Task: estimate the HSE06 hybrid DFT result for HfS7SeSn3 (R3m) ((0001) in-plane biaxial strain of -2.4%).
Answer: lattice constant a 7.267 angstrom, c lattice constant 18.14 angstrom, crystal density 5.031 g/cm³, mean nearest-neighbour (NN) spacing 2.558 angstrom, d_min(S–first shell) 2.536 angstrom and distance from S to its farthest first-shell neighbor 2.565 angstrom

Task: estimate the GGA-PBEsol result for Hf5Mn4Ru (P4/mmm).
Answer: lattice constant a 3.138 angstrom, c lattice constant 15.68 angstrom, crystal density 13.05 g/cm³ and mean nearest-neighbour (NN) spacing 2.709 angstrom

Q: What does r2SCAN meta-GGA give for CaIr2In2 (I4/mmm) (+2% uniaxial strain along [001])?
A: The lattice constant a is 4.378 angstrom, the c lattice constant is 11.35 angstrom, the crystal density is 9.985 g/cm³, the mean nearest-neighbour (NN) spacing is 2.727 angstrom, the d_min(Ir–first shell) is 2.431 angstrom and the distance from Ir to its farthest first-shell neighbor is 2.725 angstrom.

Task: estimate the r2SCAN meta-GGA result for C2N2SSc8Se3 (C2/m).
Answer: lattice constant a 11.98 angstrom, b-axis length 6.926 angstrom, c lattice constant 7.237 angstrom, crystal density 4.515 g/cm³, mean nearest-neighbour (NN) spacing 2.415 angstrom and β (conventional cell) 123.5 deg

Task: estimate the r2SCAN+D3(BJ) result for C18H8B2N4O4 (P-1) (1 GPa).
Answer: lattice constant a 5.628 angstrom, b-axis length 5.819 angstrom, c lattice constant 12.32 angstrom, crystal density 1.633 g/cm³, mean nearest-neighbour (NN) spacing 1.194 angstrom and d_min(H–first shell) 1.078 angstrom
Experimentally, C18H8B2N4O4 (P-1) has a = 5.962, b = 6.024, c = 12.686 Å (single crystal, 173 K, single-crystal X-ray diffraction, on the paper's own axes).

Task: estimate the r2SCAN meta-GGA result for Ba3FeO9Sn2 (P-3m1) (-0.8% [11-20] uniaxial strain).
Answer: lattice constant a 5.764 angstrom, c lattice constant 7.078 angstrom, crystal density 6.965 g/cm³, mean nearest-neighbour (NN) spacing 2.169 angstrom, d_min(Fe–first shell) 1.953 angstrom and distance from Fe to its farthest first-shell neighbor 2.009 angstrom

Task: estimate the r2SCAN meta-GGA result for indium monoantimonide (Cmcm) ((100) in-plane biaxial strain of -1%).
Answer: lattice constant a 6.103 angstrom, b-axis length 6.104 angstrom, c lattice constant 18.24 angstrom, crystal density 6.938 g/cm³, mean nearest-neighbour (NN) spacing 2.961 angstrom and d_min(In–first shell) 3.011 angstrom
In experiments on unstrained InSb (cubic, F-43m), the density is 5.775 g/cm³ (300 K).

Q: What does r2SCAN meta-GGA give for BaIn6Si2 (P4/mmm) (remark: doubtful: the k-mesh, or the interpolation on it, may be too coarse)?
A: The lattice constant a is 4.699 angstrom and the c lattice constant is 10.60 angstrom.